DFT results

- HfPtS4 (C2/m): optB88-vdW calculated lowest direct bandgap 0.839 eV
- HgMg2SeTe2 (P3m1), +1.2% biaxial strain in the (0001) plane: PBE+D3(BJ) E_strain 1.865 meV per atom, mean in-plane normal stress in the tension-positive convention 0.819 GPa
- LiAlNBr (R3m): vdW-DF-cx V/N 18 Å³ per atom
- Re2Al (I4/mmm): GGA-PBE (remark: doubtful: it includes the strain energy of another functional's geometry) formation energy per atom -0.2 eV/atom
- wurtzite magnesium telluride: GGA-PBEsol (remark: without LO-TO splitting) maximum zone-center phonon frequency (no LO-TO splitting) 261 cm⁻¹
- rock-salt niobium mononitride: LDA V/N 10 Å³ per atom; vs experiment: volume = 10.57 Å³/atom (diffraction)
- vanadium(III) oxybromide (VOBr), atomically thin sheet, isotropic in-plane strain of +4%: optB86b-vdW+U maximum spin magnetic moment on a single atom 1.925 μ_B
- Li2TaPO6 (P4/m): HSE06@PBE calculated energy gap 3.7 eV
- ZrTaSi2 (Pmmn): GGA-PBE formation energy per atom -0.4 eV/atom
- InAl3N4 (Cm), uniaxially strained by +1.5% along [010]: LAK calculated energy gap 3.2 eV
- ZrTa2C3 (C2/m), +2.25% biaxial strain in the (001) plane: GGA-PBEsol largest Ta–ligand distance in the first coordination shell 2.288 Å, strain perpendicular to the (001) plane -1.528 %
- La3Fe7Si2 (P63/mmc): GGA-PBE V/N 16 Å³ per atom